First-principles data

HSE06@PBE predicts that Al₂S₃ (Cc, monoclinic) (keeping the Ga₂S₃ lattice) has a calculated smallest valence-to-conduction band gap at the same k-point of 4.016 eV. In the lab, unstrained Al2S3 (α, P61) shows a band gap of 4.1 eV (300 K).
r2SCAN gives In₅P₃Sb₂ (I-4m2, tetragonal) a calculated smallest valence-to-conduction band gap at the same k-point of 0.195 eV.
HSE06@PBE gives chalcopyrite MgSiP₂ a calculated smallest valence-to-conduction band gap at the same k-point of 1.935 eV. Experimentally, it has a band gap of 2.2 eV.
PBEsol gives Ti₃GeO₈ (Cm, monoclinic) ((100) in-plane biaxial strain of -1.5%) a calculated smallest valence-to-conduction band gap at the same k-point of 2.663 eV.
HSE06 gives Sn₂CaSrO₆ (P4/mmm, tetragonal) a calculated smallest valence-to-conduction band gap at the same k-point of 3.756 eV.
PBE predicts that a sheet of Sn2SSe has a calculated smallest valence-to-conduction band gap at the same k-point of 1.008 eV.
HSE06@PBE predicts that CdZn3SeTe3 (P3m1) (at 4.5 GPa) has a calculated smallest valence-to-conduction band gap at the same k-point of 1.089 eV.
HSE06 gives an atomically thin sheet of GeBiSbTe₄ a calculated smallest valence-to-conduction band gap at the same k-point of 0.890 eV.